Simulation summary

crystal & space group & system & functional & remark & result & experimental value \\
\hline
AlGa$_{5}$N$_{2}$Sb$_{4}$ & #156 & - & PET-OMAD-S (machine-learned potential) & without LO-TO splitting & ω$_{max}$(Γ) 606 cm^-1 & - \\
HgS$_{2}$SeTeZn$_{3}$ & #25 & - & PET-OMat-S (machine-learned potential) & - & bulk modulus K 52 GPa & - \\
CuIrTi$_{4}$ & #123 & - & LDA & - & calculated band gap E$_{g}$ 0.0 eV & - \\
RbVCl3 & P63/mmc & on the lattice of CsVCl3 & HSE06 & - & mean nearest-neighbor separation 2.741 Å; mean distance d$_{avg}$ of the 12 nearest atoms from the Rb site 3.783 Å & - \\
Cd$_{2}$InMgPd$_{6}$Si$_{2}$ & #160 & - & AM05 & - & electronic density of states near the Fermi level (within about 0.4 eV) 0.360 states/eV per atom & - \\
AlCa$_{4}$Ga$_{3}$O$_{10}$ & #42 & - & PBEsol & - & Hill shear modulus 60.57 GPa; VRH-averaged elastic modulus E 157.5 GPa; maximum phonon frequency at Γ (simulation cell) 772.6 cm^-1; mixing energy relative to Ca$_{2}$Al$_{2}$O$_{5}$ and Ca$_{2}$Ga$_{2}$O$_{5}$ in the Fmmm structure 9.372 meV/atom; Hill-averaged Poisson ratio 0.300; polycrystalline P-wave velocity 7.044 km s⁻¹ & - \\
CuMnAs & P4/nmm & - & HSE12 & not the ground state; doubtful: it relaxed to a cell whose proportions differ from the given one's by over 8% & total magnetic moment per atom 1.6 μB/atom & - \\
rhombohedral graphite (carbon) & - & - & LDA & - & atomic volume 9 A^3/atom & volume 8.74 Å³/atom (diffraction) \\
AuCd-type MoPt & - & biaxially strained by -2.4% in the (010) plane & MEAM (force field) & - & min. optical phonon freq. at Γ (imag. as negative) 86.42 cm^-1 & - \\
InKSe$_{2}$ & #119 & - & AK13 & - & orientationally averaged effective hole mass (harmonic average) 1.442 m_0 & - \\
HfSn4S6Se4 & P3m1 & -0.75% biaxial strain in the (0001) plane & HSE06+D3(BJ) & - & calculated band gap E$_{g}$ 0.9 eV & - \\
CaLa$_{3}$ & #187 & - & AM05 & doubtful & mean Fermi velocity ⟨v$_{F}$⟩ 1.929 10⁵ m/s & - \\
AgCoSn$_{4}$ & #123 & - & MACE-MPA-0 (machine-learned potential) & - & atomic volume 23 A^3/atom & - \\
antifluorite lithium telluride & #225 & (001)-plane biaxial strain: -1.5%, cell clamped out of plane & PBEsol & - & calculated band gap E$_{g}$ 2.3 eV & - \\
wurtzite GeSi & - & sheared by +1.2% between the [11$\bar{2}$0] and [0001] axes & LDA & - & energy difference ΔE with respect to the unstrained lattice 0.435 meV/atom; τ 0.551 GPa & - \\
Ba$_{4}$CuO$_{6}$Zn & #12 & - & PBEsol & without LO-TO splitting & ω$_{max}$(Γ) 520 cm^-1 & - \\
Cu$_{2}$MgSeSiTe$_{3}$ & #8 & - & PBEsol & without LO-TO splitting & ω$_{max}$(Γ) 366 cm^-1 & - \\
CaO$_{4}$Ra$_{3}$ & #65 & - & HISS+SOC & - & atomic volume 21 A^3/atom & - \\
AlCaInS$_{4}$ & #63 & - & PBEsol & - & Hill shear modulus 11.19 GPa; VRH-averaged elastic modulus E 31.44 GPa; Hill-averaged Poisson ratio 0.405; polycrystalline P-wave velocity 4.757 km s⁻¹; transverse sound velocity v$_{t}$ of the polycrystalline aggregate 1.898 km s⁻¹ & - \\
CuSiO$_{3}$ (copper metasilicate) & #51 & - & B1WC & not the ground state & calculated band gap E$_{g}$ 2.9 eV & CuSiO3 (dehydrated dioptase, R-3): band gap 3.52 eV (powder, 300 K, UV-VIS reflectance) \\
Ga$_{5}$InP$_{3}$Sb$_{3}$ & #156 & - & HSE06 & - & atomic volume 25 A^3/atom & - \\
Al$_{4}$CaO$_{8}$Sr & #6 & - & AM05 & doubtful & CBM effective mass 0.45 m_0 & - \\
GaInLi$_{2}$O$_{4}$ & #82 & under 12 GPa pressure & PET-OMat-S+D3(BJ) (machine-learned potential) & - & atomic volume 11 A^3/atom & - \\
AgCo$_{2}$Ru & #156 & - & LAK & - & electronic density of states near the Fermi level (within about 0.2 eV) 0.760 states/eV per atom; mean Fermi velocity ⟨v$_{F}$⟩ 3.583 10⁵ m/s; DOS spin polarization near E$_{F}$ -50.14 %; max. atomic spin moment m$_{s}$ 2.042 μB & - \\
Al$_{2}$In$_{3}$P$_{2}$Sb$_{3}$ & #160 & (0001)-plane biaxial strain: +3%, cell clamped out of plane & PBEsol & - & energy difference ΔE with respect to the unstrained lattice 19.63 meV/atom; direction-averaged in-plane stress σ$_{ip}$ (positive for tension) 3.427 GPa & - \\
AgAlAu$_{2}$ & #194 & - & LDA & - & formation energy -0.2 eV per atom & - \\
Sr2RuN2 & I4/mmm & - & PBEsol & without LO-TO splitting & ω$_{max}$(Γ) 815 cm^-1 & - \\
V3O4 & I4/mmm & - & HSE06 & doubtful & total magnetic moment per atom 0.4 μB/atom & - \\
Ti3Pd5 & P4/mmm & - & MEAM (force field) & without LO-TO splitting & ω$_{max}$(Γ) 264 cm^-1 & - \\
CaZnSn & C2/m & - & optB88-vdW & doubtful: it includes the strain energy of another functional's geometry & formation energy -0.5 eV per atom & - \\
Ba$_{4}$ClHN$_{2}$ & #166 & - & HSE06 & - & min. optical phonon freq. at Γ (imag. as negative) 25.33 cm^-1 & - \\
MnScAlS$_2$Se$_2$ & P1 & - & PBEsol+DMFT & - & calculated band gap E$_{g}$ 2.6 eV & - \\